Computed values

* BrCl6Nb3Te (P3m1): r2SCAN+rVV10 net magnetic moment μ 0.00 Bohr magnetons per atom
* CsCuS7Te (P2_1): DFT-PBEsol net magnetic moment μ 0.00 Bohr magnetons per atom
* Au2Ca2O7 (Imma): DFT-r2SCAN rigidity modulus 78 GPa, Young's modulus (Y) 200 GPa
* lutetium monoselenide (R3m): DFT-r2SCAN mass density 9.37 g/cm3, signed distance to the hull of all other phases (positive above) 25 meV per atom, cohesive energy 5.20 eV atom⁻¹, N(EF) 0.22 per eV per atom
* AlBPN (R3m), (10-11) surface: r2SCAN+rVV10 (remark: may be polar) surface energy per unit area 2.10 J/m2
* antimony(III) telluride (P2_1/c): r2SCAN+rVV10 rigidity modulus 13 GPa, Young's modulus (Y) 32 GPa; vs experiment: Sb2Te3 (R-3m): shear modulus 18 GPa (polycrystal, 300 K, resonant ultrasound), Young's modulus 45 GPa (polycrystal, 300 K, resonant ultrasound)
* Ca2H6W (R-3m): DFT-r2SCAN largest site-resolved magnetic moment 0.56 Bohr magnetons, Js 0.23 T
* GeIr2O6 (P42/mnm): DFT-r2SCAN rigidity modulus 122 GPa, Young's modulus (Y) 321 GPa
* BeGa2N4Si (I-4), (103)-oriented surface: DFT-r2SCAN (remark: may be polar) surface energy per unit area 2.90 J/m2
* As4Mo2NbW2 (P4/m): r2SCAN+rVV10 V/N 17.1 Å^3/atom
* HfSn3O8 (Pmmm): DD-r2SCANH with spin-orbit coupling minimum direct energy gap less the fundamental gap with the dielectric-dependent hybrid DD-r²SCANH 0.00 eV
* B6CLi (Amm2): r2SCAN+rVV10 rigidity modulus 194 GPa, Young's modulus (Y) 442 GPa
* CaPbFeGaO5 (P212121): r2SCAN+U largest site-resolved magnetic moment 3.91 Bohr magnetons, Js 0.00 T, energy by which FM order is favored over the best competing order -191 meV per magnetic atom
* BeO4SiZn (R3): DFT-r2SCAN EST(h⁺) 0.83 eV, position of the hole polaron level relative to the valence band edge 2.18 eV
* Ir8O (P-3m1): DFT-r2SCAN V/N 14.7 Å^3/atom
* Ge3Sr5 (I4/mcm): DFT-r2SCAN V/N 32.9 Å^3/atom; vs experiment: volume 32.61 Å³/atom (298 K, diffraction)
* Al3Cd2Cu3Se2Te8Zn2 (C2), interstitial hydrogen (H_i): the study of a defect (r2SCAN, against HSE06's band edges) defect formation energy at mid-gap under the most favorable growth conditions 1.71 eV
* BCTi2 (C2/m), slab: large: DFT-r2SCAN fluorine adsorption energy calculated with the r²SCAN functional -2.78 eV
* Hf15O48Sr16Te (P1), element: O: r2SCAN, initial state alone mean O 1s core-electron binding energy (CEBE) neglecting final-state effects 527.74 eV, range of initial-state O 1s binding energies across sites 0.67 eV
* strontium zinc oxide (Pnma): HSEsol enthalpy of formation -2.24 eV atom⁻¹
* MgMn4Nb4O24Ta4 (P1): DFT-HSE06 largest site-resolved magnetic moment 4.24 Bohr magnetons, Js 0.00 T, energy by which FM order is favored over the best competing order -4 meV per magnetic atom
* GeTe4Y2 (R-3m): DFT-HSE06 calculated Eg (direct) 1.68 eV, calculated electronic band gap Eg with SOC included 1.41 eV
* zinc titanium nitride (Pm), (010)-oriented surface: r2SCAN+rVV10 surface energy per unit area 1.81 J/m2
* CIn2Mo2 (P6_3/mmc): DFT-r2SCAN net magnetic moment μ 0.00 Bohr magnetons per atom